Computed values

crystal & symmetry & case & method & remark & result & measured \\
\hline
CuGaS2 & R-3m & Sn substituting for Ga, 1 in 7 & PBEsol & - & density of states within about 0.4 eV of the Fermi level 0.351 states/eV per atom & - \\
Co$_2$Pd & P$\bar{3}$m1 & - & PBEsol & - & density of states within about 0.2 eV of the Fermi level 0.829 states/eV per atom; mean Fermi velocity 3.884 10⁵ m/s; spin polarisation near the Fermi level -59.19 %; largest spin moment on one atom 1.739 μB & - \\
SnZrF$_6$ & P2/c & - & rev-vdW-DF2 & - & lattice constant a 6.616 Å; lattice constant b 5.182 Å; lattice constant c 7.438 Å; density 4.890 g/cm³; mean distance to the nearest neighbour 2.103 Å; β of the conventional cell 120.4 ° & a = 6.612, b = 5.25 Å (295 K, X-ray diffraction, on the paper's own axes); SnZrF6 (phase not stated): density = 4.21 g/cm³ (298 K) \\
ordered In$_{0.5}$Ga$_{0.5}$P$_{0.5}$Sb$_{0.25}$As$_{0.25}$ & Pm & - & r2SCAN & - & electron effective mass 0.06 m_e & - \\
WSTe & R3m & 2D form, 2-layer & PBE0@PBE & - & theoretical smallest direct gap 1.732 eV & - \\
Bi$_2$Te$_2$Se & R$\bar{3}$m & - & r2SCAN+D3(BJ) & doubtful: it includes the strain energy of another functional's geometry & formation energy -0.34 eV/atom & formation enthalpy = -112 kJ/mol \\
Na$_2$ZnHfO$_4$ & C2/m & (010) surface, film 7.8 angstroms in thickness & LDA & - & electron affinity 2.91 eV & - \\
ZnIn$_2$Te$_2$Se$_2$ & Fmm2 & - & PBEsol & - & hole mass (harmonic mean over directions) 0.144 m_e; energy of mixing from ZnIn2Se4 and ZnIn2Te4 in the I-42m structure 10.82 meV/atom & - \\
Y4HfZrSi2O14 & Cm & - & LDA & - & energy of mixing from Y2HfSiO7 and Y2ZrSiO7 in the Cm structure 0.118 meV/atom & - \\
ordered TlInI$_{0.75}$Cl$_{0.25}$Br & I4mm & - & PBE & doubtful: the cell and its end members may not have kept one structure & energy of mixing from TlInClBr and TlInIBr in the P4mm structure 4.070 meV/atom & - \\
RuNi$_2$Si$_3$ & P$\bar{4}$m2 & - & WC & - & density of states within about 0.4 eV of the Fermi level 0.614 states/eV per atom & - \\
PbSi$_3$C$_3$Sn & - & neutral vacancy on the C sublattice (VC) (site 1 of 3) in a sheet, 32-site supercell & PBE+D3 & doubtful & density of states within about 0.4 eV of the Fermi level 0.121 states/eV per atom & - \\
ordered Cd$_{0.25}$Mg$_{0.25}$Zn$_{0.5}$S$_{0.5}$Se$_{0.5}$ & P2 & - & PBE & - & electron effective mass 0.15 m_e & - \\
ZrSeTe & - & substitutional Y impurity at the Zr site (YZr) in a sheet, doped with 14.3% yttrium & PBEsol & - & height between the outermost atoms 3.440 Å; mean distance from the doped site to its 6 nearest neighbours 2.910 Å; change in area per atom 1.704 % & - \\
MnP-type zirconium monotelluride & - & - & PBE & - & formation energy -0.88 eV/atom & - \\
NbWS$_3$Se & P3m1 & substitutional Mo impurity at the Nb site (MoNb), substitution level 1/4 & LDA & doubtful & density of states within about 0.4 eV of the Fermi level 0.328 states/eV per atom & - \\
CsTaTe3 & P63/mmc & (10-10) surface, 13.8 Å film & PBEsol & - & theoretical band gap 0.00 eV & - \\
FeB-type HfSi & Pnma & (100) surface, 10.3 Å film & PBE & - & surface energy 2.43 J/m2 & - \\
α-quartz SiO2 & P3221 & (0001) surface, 16.3 Å film & PBE+D3(BJ) & - & ionization potential 8.12 eV & SiO2 (amorphous): ionisation energy = 9.4 eV \\
MgSn$_2$GeO$_4$ & Pm & - & LDA & - & theoretical band gap 0.74 eV & - \\
monoclinic indium digermanate & - & (110) surface, film 10.6 angstroms in thickness & HSE06@PBE & - & electron affinity 5.60 eV & - \\
LiCoAs & P4/nmm & (100) surface, film 9.4 angstroms in thickness & WC & - & work function 4.24 eV & - \\
GeSi$_2$ & P3m1 & substitutional Ga impurity at the Ge site (GaGe) (site 3 of 4), doped with 25% gallium & PBEsol & - & theoretical gap between filled and empty levels 0.000 eV & - \\
tetragonal thallium monoselenide & - & - & rev-vdW-DF2 & - & formation energy -0.27 eV/atom & formation enthalpy = -61.3 kJ/mol, or -0.318 eV/atom (298 K) \\